formula  space group  case  theory  remark  result  measured
Ba8Pt3Pd2  C2/m  -  BEEF-vdW  -  density of electronic states g(E) within roughly 0.4 eV on either side of the Fermi level 0.542 states/eV per atom  -
triclinic AgAu3S4Sn2Te2  P1, No. 1  -  PBEsol  -  mean Au–neighbor distance (4 nearest neighbors) 2.628 Å  -
trigonal NTaW  P31m, No. 157  (10-10) facet, 13.5 Å film  PBEsol  -  density of electronic states g(E) within roughly 0.2 eV on either side of the Fermi level 0.580 states/eV per atom  -
CdZnSSe  P-4m2  -  evGW0@PBEsol  -  calculated largest energy gap near the Fermi level 1.759 eV; calculated occupied-unoccupied gap 1.759 eV  Cd0.5Zn0.5S0.5Se0.5 (wurtzite, P63mc): band gap 2.45 eV (film, 300 K, optical transmission)
tetragonal Bi4RhZn  P4/mmm, No. 123  -  PET-OMat-S (machine-learned potential)  -  B_0 55 GPa  -
hexagonal Au2InSn3  P-6m2, No. 187  neutral Sn-on-In antisite, 36-atom cell, from the pure elements  PBEsol  doubtful  E_form -0.16 eV  -
Y2Pt3AuAl4  P-4m2  neutral Au interstitial, 30-atom cell, from the pure elements  r²SCAN  doubtful: a label or description may not fit the structure that was computed  E_form 1.44 eV  -
tetragonal BiPd9V2  P4/mmm, No. 123  -  PBEsol  -  density of electronic states g(E) within roughly 0.4 eV on either side of the Fermi level 0.910 states/eV per atom; spin polarization near E_F 53.90 %; maximum site-projected spin moment 1.231 μ_B  -
K2N2F  P-1  -  r²SCAN  -  unit-cell parameter a 3.785 Å; unit cell dimension b 3.956 Å; lattice constant c 7.240 Å  -
tetragonal CuPdPtSn  I-4m2, No. 119  Co dopant on a Pt site, 1 in 8  optPBE-vdW  -  density of electronic states g(E) within roughly 0.4 eV on either side of the Fermi level 0.390 states/eV per atom  -
monoclinic CrMnO6Y2  P2_1/c, No. 14  neutral Y vacancy, 40-atom cell, from the pure elements  r²SCAN+rVV10  not the ground state; doubtful: it includes the strain energy of another functional's geometry  E_form 8.79 eV  -
rhombohedral Bi4Ir4S3Te  R3, No. 146  -  PET-OMAD-S (machine-learned potential)  -  volume 20.3 Å^3/atom  -